| formula | space group | system | functional | remark | result | experimental value |
|---|---|---|---|---|---|---|
| N₅Sc₃Y₂ | Immm | - | MACE-MPA-0 (machine-learned potential) | - | lowest optical phonon at the zone centre (negative if imaginary) 140.6 cm⁻¹ | - |
| gallium monotelluride (GaTe) | - | two-dimensional structure | rSCAN | - | ionization energy 5.55 eV | - |
| copper(II) metasilicate (CuSiO₃) | Pmma | - | PBE+D3(BJ) | not the ground state; doubtful | computed band gap 0.28 eV | CuSiO3 (dehydrated dioptase, R-3): band gap = 3.52 eV (powder, 300 K, UV-VIS reflectance) |
| NiPt | C2/m | (100) facet, 13.1 Å film | MEAM (force field) | - | surface energy 1.70 J/m2 | - |
| GeN₈Si₅ | Pm | aluminum on the silicon site (site 1 of 5), 10% Al | DFT-PBEsol | doubtful: the moment doesn't fit the electron count, so bands are partly filled on this k-mesh | computed widest gap near the Fermi level 3.866 eV; computed gap between filled and empty levels 0.000 eV | - |
| Hf3Ge2 | P4/mbm | As substituting for Ge, 1 in 12 | DFT-PBE | doubtful: it includes the strain energy of another functional's geometry | substitution energy -0.50 eV | - |
| ThSi2-type barium digermanide | - | (110) facet, 8.4 Å film | DFT-PBEsol | - | surface energy 0.62 J/m2 | - |
| MoS₂Se₂W | P3m1 | bromine on the selenium site (next to 3 W), 1 in 8 | DFT-PBEsol | - | computed widest gap near the Fermi level 0.319 eV; computed gap between filled and empty levels 0.000 eV | MoS2Se2W (alloy, P63/mmc): optical gap = 1.74 eV (nanostructure, UV-Vis absorbance) |
| Zr3TaC4 | R-3m | neutral H interstitial, 32-atom cell | DFT-PBE | - | density of states within about 0.4 eV of the Fermi level 0.231 states/eV per atom | - |
| H4CdZnO4 | P2/m | sheet, 1 layer | DFT (r2SCAN) | - | ionization energy 4.31 eV | - |
| beta-quicksilver | - | (001) facet, 13.3 Å film | DFT-PBEsol | - | mean distance to the nearest neighbour 3.102 Å; distance between the film's outermost nuclei 11.66 Å; shortest distance between two atoms 3.085 Å | - |
| H₂NiO₂ | P3̄m1 | nitrogen on the oxygen site, under +0.75% of biaxial strain in the (0001) plane, 16.7% N | DFT (LDA) | - | net spin moment of the cell 4.999 μB; largest spin moment on one atom 1.302 μB | - |